Simulation summary

Formula, Space group, System, experiment, Method, Remark, Result
rhombohedral CuLaO₃, R3̄c, -2.4% uniaxial deformation along [0001], -, r2SCAN+SOC, -, calculated electronic band gap 0.0 eV
cubic CdInSc₂, Fm3̄m, -, -, PBEsol, -, lowest optical-branch frequency at the BZ center (negative for an imaginary mode) 115.5 cm⁻¹
ScPd2Mg2, P-3m1, -, -, SCAN+rVV10, -, density of states within about 0.2 eV of the Fermi energy 0.524 states/eV per atom
Ba2CuAgN, P4/mmm, -, -, PBEsol, -, "ρλ perpendicular to the c-axis 21.07 10⁻¹⁶ Ω m²; bulk resistivity × MFP, c direction 12.39 10⁻¹⁶ Ω m²; Poisson's ratio (Hill) 0.293; longitudinal wave velocity of the polycrystalline aggregate 3.704 km/s; aggregate shear-wave velocity VS 2.003 km/s; Debye temperature from elastic constants 231.3 K"
rhombohedral MnTiF₆ (manganese hexafluorotitanate), R3̄, -, -, HSE06, -, net spin moment 0.6 μB/atom
MgGe2S2Se, Immm, -, -, LAK, -, volume 21 Å³ per atom
orthorhombic AlAs₂B₃P₂, Cmm2, -, -, LAK, -, effective mass of electrons 0.52 m_e
Cd2Mg2S3Se, R3m, -, -, HSE06, -, calculated minimum vertical band gap 2.750 eV
Hf2SnBiSb2, Cm, -, -, HSE06, -, calculated electronic band gap 0.0 eV
rhombohedral Cd₃Mg₂STe₄, R3m, -, -, SevenNet-l3i5 (machine-learned potential), without LO-TO splitting, top zone-centre optical mode 322 cm⁻¹
trigonal MnMo₂S₂Se₄, P3m1, -, -, r2SCAN-L, not the ground state; doubtful: it includes the strain energy of another functional's geometry, E_f -0.7 eV/atom
cubic AsRhTi, F4̄3m, -, AsRhTi (Pnma): volume 14.88 Å³/atom (diffraction), HSE06, -, volume 16 Å³ per atom